Calculated properties

When MgCuPdAu (Pmmm) is calculated with PET-OMAD-S (machine-learned potential), the formation energy is -0.44 eV per atom. When TaRh (Cmcm, No. 63) is calculated with PBEsol, the volume is 15.8 Å3/atom. When LaCo$_2$Al (R$\bar{3}$m, No. 166) is calculated with PBEsol (remark: doubtful: it relaxed to a cell whose proportions differ from the given one's by over 8%), the net magnetization is 0.24 μB per atom. We ran PBEsol on Sc$_2$PdCu (P4/mmm, No. 123) and found that its resistivity–mean free path product in the basal plane is 7.737 10⁻¹⁶ Ω m² and its c-axis resistivity scaling figure of merit (ρ$_{0λ}$) is 9.681 10⁻¹⁶ Ω m². When Y2VPO8 (I-4m2) is calculated with PBEsol, the formation energy is -3.11 eV per atom. When Pt$_4$Si$_3$Ge (Pm, No. 6) (-3% axial strain along [001] at fixed cross-section) is calculated with r2SCAN, the mean nearest-neighbour distance is 2.417 angstrom, the shortest Pt–neighbor distance in the first coordination shell is 2.400 angstrom and the distance from Pt to its farthest first-shell neighbor is 3.003 angstrom. When Hf$_3$TaO (Pm$\bar{3}$m, No. 221) (+4.5% axial strain along [110] at fixed cross-section) is calculated with HSE06, the electronic density of states near the Fermi level (within about 0.2 eV) is 0.369 states/eV per atom, the energy difference ΔE with respect to the unstrained lattice is 33.12 meV per atom and the uniaxial stress (tension positive) is 12.70 GPa. We ran rVV10 on BiAsSe (C2/m, No. 12) (external pressure of 1 GPa) (remark: without LO-TO splitting) and found that its highest optical phonon frequency at Γ is 205 cm^-1. We ran PBEsol on AgAsSe (Pnma, No. 62) and found that its formation energy is -0.02 eV per atom. We ran HSE06 on KNaMg2Ge4O10F2 (C2/m) and found that its formation energy is -2.24 eV per atom. When Hf$_4$RhZn (P4/mmm, No. 123) is calculated with PBEsol+DMFT, the max. long-lived d moment (PM state) is 0.071 μB, the highest instantaneous on-site magnetic moment of the d electrons is 1.221 μB and the m*/m$_{band}$ is 1.022. In experiments on unstrained ScS (Fm-3m), the volume is 17.23 Å³/atom (diffraction). When rock salt scandium monosulphide (uniaxially strained by +3.6% along [110]) is calculated with LDA, the volume is 16.7 Å3/atom. We ran r2SCAN on PdPbF$_6$ (R$\bar{3}$m, No. 166) (remark: without LO-TO splitting) and found that its highest optical phonon frequency at Γ is 581 cm^-1. We ran HISS+SOC on Zr$_3$AlC$_2$N$_2$ (P3m1, No. 156) (at the lattice parameters of Nb$_3$AlC$_2$N$_2$) and found that its electronic density of states near the Fermi level (within about 0.2 eV) is 0.413 states/eV per atom. When InGaBSb$_3$ (Cm, No. 8) is calculated with PBEsol (remark: without LO-TO splitting), the highest optical phonon frequency at Γ is 535 cm^-1. As measured, unstrained VPt (P4/mmm) has a volume of 14.08 Å³/atom (diffraction). We ran MEAM (force field) on L10 VPt ((100)-plane biaxial strain: +4.5%) and found that its volume is 14.7 Å3/atom.